Benchmark for H2BOF3·H2O (P21/c)

Volume. Calculations give 8.16 Å³/atom with r²SCAN+rVV10. Measurements give 8.92 Å³/atom (diffraction).